crystal & space group & case & theory & remark & result & experimental value \\
\hline
AlN & F-43m & (110) surface, 10.8 Å film & GGA-PBE & doubtful: it includes the strain energy of another functional's geometry & surface energy 2.39 J/m2 & - \\
HfZrVN$_3$ & P3m1 & F incorporated on the N sublattice (next to 3 V and 3 Zr), dopant: F, 16.7% & GGA-PBE & doubtful & change in volume per atom 17.84 % & - \\
Hf$_2$Sn$_2$S$_5$O$_3$ & Cm & - & r²SCAN & - & formation energy -1.59 eV/atom & - \\
YAuGe & P6$_3$mc & (11$\bar{2}$0) slab, 4.5 Å slab & GGA-PBE & - & surface energy 1.13 J/m2 & - \\
Al6As3Sb2P & Cm & - & GGA-PBEsol & - & volume 24.4 Å³/atom & - \\
ZrNb$_3$B$_8$ & P6/mmm & neutral B vacancy defect (site 1 of 2), periodic cell with 24 atoms & r²SCAN & - & mean outward shift of the defect site's first shell of neighbours 0.026 Å; largest shift of a host atom 0.044 Å & - \\
SnSi$_2$Ge$_3$ & I$\bar{4}$m2 & (100) slab, H-passivated thin film, t = 4.1 Å & PBE0@PBE & - & ionization potential 5.42 eV & - \\
silver selenide & Cmcm & (100) slab, 9.2 Å slab & GGA-PBEsol & - & mean distance to the nearest neighbour 2.532 Å; distance between the film's outermost nuclei 7.813 Å; shortest distance between two atoms 2.485 Å & - \\
Mg$_2$HgZn$_2$Te$_5$ & R3m & - & PET-OMat-S (machine-learned potential) & - & volume 33.0 Å³/atom & - \\
Sn$_3$Ge$_3$N$_8$ & R3 & neutral N vacancy defect (next to 3 Ge), periodic cell with 28 atoms & GGA-PBE & doubtful & net spin moment of the cell 0.097 μB; largest spin moment on one atom 0.010 μB & - \\
KC & Immm & (100) surface, 11.7 Å film & PBE+D3(BJ) & doubtful: it includes the strain energy of another functional's geometry & surface energy 0.40 J/m2 & - \\
In$_2$GaPAs$_2$ & P3m1 & (11$\bar{2}$0) slab, 6.2 Å slab & GGA-PBEsol & - & theoretical smallest direct gap 0.697 eV & - \\
Bi2Se3 & Pnma & - & HSE06@PBE & - & theoretical band gap 1.43 eV & Bi2Se3 (tetradymite, R-3m): band gap 0.27 eV (298 K) \\
VF3 & R-3c & - & rSCAN & - & density of states within about 0.4 eV of the Fermi level 0.362 states/eV per atom; spin polarisation near the Fermi level 100 %; largest spin moment on one atom 1.568 μB & - \\
FeGaCl$_6$ & R3 & - & rev-vdW-DF2 & doubtful: the run may have ended in a false, metastable or unconverged electronic or spin state & formation energy -1.02 eV/atom & - \\
Cd$_2$HgS$_3$ & I$\bar{4}$m2 & - & r²SCAN & - & lattice constant a 4.177 Å; lattice constant c 17.66 Å & - \\
Mg$_2$Sn$_2$As$_3$ & R3m & (11$\bar{2}$0) slab, 8.1 Å slab & r²SCAN & - & theoretical smallest direct gap 0.628 eV & - \\
delta-titanium hydride & - & - & GGA-PBEsol & - & density of states within about 0.4 eV of the Fermi level 0.458 states/eV per atom & - \\
lanthanum lutetium oxide & P2$_1$/m & - & GGA-PBEsol & - & formation energy -3.53 eV/atom & - \\
Na$_2$LiGa$_3$S$_3$Se$_3$ & P31m & (10$\bar{1}$0) slab, 5.6 Å slab & GGA-PBE & doubtful: the cells may differ in a second way, such as a distortion that only some of them made, so their differences needn't come from the stated change & electron affinity 3.21 eV & - \\
hafnium titanate & I4$_1$/a & - & MS2 & doubtful: it includes the strain energy of another functional's geometry & formation energy -3.31 eV/atom & HfTiO4 (orthorhombic alpha-PbO2 type, disordered, Pbcn): formation enthalpy -2034 kJ/mol (powder, 298 K, oxide-melt solution calorimetry with tabulated oxide enthalpies) \\
CdCl2-type cobalt chloride & - & 2D form, 2 layers thick & r²SCAN+rVV10 & - & ionization potential 6.90 eV & - \\
L12 Ni$_3$Mn & - & - & MEAM (force field) & - & volume 11.3 Å³/atom & volume 11.60 Å³/atom (diffraction) \\
MgSiO3 & Pnma & (001) surface, 4.8 Å film & GGA-PBE & - & surface energy 1.08 J/m2 & - \\
Hf$_2$ZrC$_3$ & P$\bar{3}$m1 & Cl incorporated on the C sublattice (next to 3 Hf and 3 Zr), substituted fraction x = 1/12 & GGA-PBE & doubtful: it includes the strain energy of another functional's geometry & substitution energy 0.67 eV & - \\
ReMoO6 & P4mm & F substituting for O (next to 2 Re), 8.33% F & GGA-PBEsol & doubtful & density of states within about 0.4 eV of the Fermi level 0.228 states/eV per atom & - \\
YAlN$_2$ & R$\bar{3}$m & (11$\bar{2}$0) slab, 8.0 Å slab & LDA & - & electron affinity 2.68 eV & - \\
HfZrN$_2$ & P4/mmm & - & GGA-PBEsol & doubtful: it includes the strain energy of another functional's geometry & formation energy -1.97 eV/atom & - \\
CuPt-ordered InAlP$_2$ & R3m & - & GGA-PBEsol & - & lattice constant a 4.003 Å; lattice constant c 19.63 Å & - \\
FeCo$_2$Se$_4$ & C2/m & - & GGA-PBE & - & magnetic moment 0.33 μB/atom & - \\
fcc copper & - & (111) slab, 4.2 Å slab & revPBE & doubtful: it includes the strain energy of another functional's geometry & surface energy 1.13 J/m2 & Cu (fcc, Fm-3m): mean surface energy 1.7 J/m² \\
SnGeSeTe & P4mm & - & AM05 & doubtful: it includes the strain energy of another functional's geometry & formation energy -0.25 eV/atom & - \\